Calculated properties

* cubic SrTiF6 [Fm-3m, #225], vanadium at the titanium position, 1 out of 4: revTPSS computed largest gap near EF 3.661 eV, computed gap between the highest occupied and lowest unoccupied levels 0.000 eV
* hexagonal La4NS3Cl3 [P6_3mc, #186], arsenic at the nitrogen position, 1 out of 4: DD-PBE0 computed largest gap near EF 3.398 eV, computed gap between the highest occupied and lowest unoccupied levels 3.398 eV
* Cu2ZnSnS4 [I-4], Bi substituting for Sn, 1 in 5: hybrid DFT (HSE06) computed largest gap near EF 0.831 eV, computed gap between the highest occupied and lowest unoccupied levels 0.450 eV, M_tot per cell 1 μ_B, largest single-site spin moment (m_max) 0.144 μ_B
* hexagonal Na3Ca3AlSb4 [P6_3mc, #186]: DD-r2SCANH computed largest gap near EF 1.280 eV, computed gap between the highest occupied and lowest unoccupied levels 1.280 eV
* lithium niobate-type MgTiO3, antimony at the titanium position, 1 out of 8: DFT (r2SCAN) computed largest gap near EF 3.300 eV, computed gap between the highest occupied and lowest unoccupied levels 0.000 eV [measured: undoped MgTiO3 (geikielite, R-3): band gap = 3.7 eV]
* Mg2Cd4SeTe5 [Pmm2]: AM05 computed largest gap near EF 1.066 eV, computed gap between the highest occupied and lowest unoccupied levels 1.066 eV
* chalcopyrite CuInS2, phosphorus at the indium position, 1 out of 8: hybrid DFT (HSE06) computed largest gap near EF 1.098 eV, computed gap between the highest occupied and lowest unoccupied levels 1.098 eV [measured: undoped CuInS2 (I-42d): band gap = 1.5 eV (optical absorption and thermoreflectance)]
* triclinic Si6CGe5 [P1, #1], neutral carbon-on-germanium antisite defect (site 3 of 3), calculated in a cell of 36 atoms: DFT (r2SCAN) computed largest gap near EF 0.601 eV, computed gap between the highest occupied and lowest unoccupied levels 0.601 eV
* MgSnN2 [Pna21], V substituting for Sn, 1 in 8: hybrid DFT (HSE06) computed largest gap near EF 1.381 eV, computed gap between the highest occupied and lowest unoccupied levels 1.215 eV, M_tot per cell 1 μ_B, largest single-site spin moment (m_max) 0.828 μ_B [measured: undoped MgSnN2 (alloy, Fm-3m): band gap = 2.3 eV]
* hexagonal SrPdTe [P6_3/mmc, #194]: HISS+SOC computed largest gap near EF 0.740 eV, computed gap between the highest occupied and lowest unoccupied levels 0.740 eV
* orthorhombic BeCd2SeTe2 [Imm2, #44]: MN12-SX computed largest gap near EF 1.797 eV, computed gap between the highest occupied and lowest unoccupied levels 1.797 eV
* delafossite YCuO2 [R-3m, #166], lutetium at the yttrium position, 1 out of 7: DFT (r2SCAN) computed largest gap near EF 2.964 eV, computed gap between the highest occupied and lowest unoccupied levels 2.964 eV [measured: undoped YCuO2 (phase not stated): optical gap = 3.5 eV]